At the vdW-DF-cx level, argutite (germania) (at a pressure of 3 GPa) (remark: without LO-TO splitting) shows a top optical phonon of 817 cm-1. Measurements on GeO2 (rutile-type, P42/mnm) at ambient pressure find a highest zone-centre phonon of 873 cm⁻¹ (300 K, micro-Raman spectroscopy).
According to MACE-MPA-0 (machine-learned potential), a two-dimensional structure of SnO (tin monoxide) (isotropic in-plane strain of +1.6%) (remark: without LO-TO splitting) has a top optical phonon of 411 cm-1.
At the PET-OMat-S (machine-learned potential) level, Sn₂SSe in R3̄m, no. 166 (remark: without LO-TO splitting) shows a top optical phonon of 170 cm-1.
According to PET-OMat-S (machine-learned potential), ZrNi2 in Fd-3m (remark: without LO-TO splitting) has a top optical phonon of 329 cm-1.